At the DFT (PBEsol) level, trigonal WNbCr2N4 [P3m1] shows a volume of 11 Å³ per atom.
According to PET-OMAD-S (machine-learned potential), tetragonal In2Y2Ge2N [I4/mmm] has an elastic constant C44 of 27.84 GPa, a Poisson's ratio (Hill average) of 0.284, a longitudinal speed of sound in a polycrystal of 4.459 km/s, a transverse speed of sound in a polycrystal of 2.450 km/s and an elastic Debye temperature of 295.7 K.
According to hybrid DFT (HSE06), monoclinic H4CrO2Cl2 [C2/m] (120° magnetic spiral) has a magnetic moment of 0.0 μB per atom.
According to DFT (PBEsol), orthorhombic MoTa2O8 [Cmm2] (shear strain of +6.75% between the [010] and [001] directions) has a shear stress of 3.719 GPa.
According to WC, monoclinic Ta2VScO8 [P2] has a density of states within about 0.4 eV of the Fermi level of 0.298 states/eV per atom, a spin polarisation near the Fermi level of 100 % and a largest spin moment on one atom of 1.799 μB.
At the hybrid DFT (HSE06) level, orthorhombic CdNa2Br4 [Cmmm] (uniaxially strained by -0.75% along [001]) shows a longest distance from Cd to its first shell of neighbours of 2.812 Å and a mean transverse strain of 0.230 %.
According to SevenNet-0 (machine-learned potential), Pb4HgO5 [I4/m] has a lowest optical phonon at the zone centre (negative if imaginary) of -128.1 cm⁻¹.
At the PET-OMat-S (machine-learned potential) level, orthorhombic BAlPSb [Fmm2] shows a volume of 20 Å³ per atom.
According to BLYP, Cs2MoF6 [P-3m1] has a formation energy of -3.0 eV per atom.
At the rev-vdW-DF2 level, monoclinic ZrTi3S3Se5 [Cm] (external pressure of 4 GPa) shows a volume of 20 Å³ per atom.
According to DFT (r2SCAN), monoclinic ZnMg4SeTe4 [Cm] (under biaxial strain of +2.25% in the (001) plane) has a volume of 32 Å³ per atom.
At the BLYP level, B3 MgTe (external pressure of 4.5 GPa) shows a volume of 32 Å³ per atom. As measured, MgTe (P63mc) at ambient pressure has a volume of 33.00 Å³/atom (diffraction).